DFT-r2SCAN run on MgGa in #136 finished: atomic volume = 21.7 Å^3/atom [measured: MgGa (I41/a): volume 19.16 Å³/atom (diffraction)]
DFT-r2SCAN run on PaTa2B3O12 in C2/c finished: atomic volume = 9.3 Å^3/atom
DFT-r2SCAN run on Cd₃ZnS₄ in #121 finished: atomic volume = 23.8 Å^3/atom
DFT-r2SCAN run on SrCeHf2O7 in Imma finished: atomic volume = 13.7 Å^3/atom
DFT-r2SCAN run on Ta2Mo4C3N3 in Pmm2 finished: atomic volume = 10.4 Å^3/atom
rev-vdW-DF2 run on Tl₂SrSb₄Si₄O₂₀ in #162 finished: atomic volume = 15.9 Å^3/atom
DFT-r2SCAN run on trimagnesium dibismuthide in #137 finished: atomic volume = 31.3 Å^3/atom
DFT-r2SCAN run on BaZn₂N₂ in #141 finished: atomic volume = 18.3 Å^3/atom
HSE06+D3 run on Sn₃S₅ in #160 finished: atomic volume = 22.9 Å^3/atom
DFT-r2SCAN run on VSbO5 in P21/c finished: atomic volume = 10.9 Å^3/atom
vdW-DF3-opt2 run on calcium subnitride in #166 finished: atomic volume = 23.1 Å^3/atom [measured: volume 24.02 Å³/atom (298 K, diffraction)]
r²SCAN+rVV10 run on aluminium antimonide in #58 finished: atomic volume = 29.8 Å^3/atom [measured: AlSb (F-43m): volume 28.86 Å³/atom (diffraction)]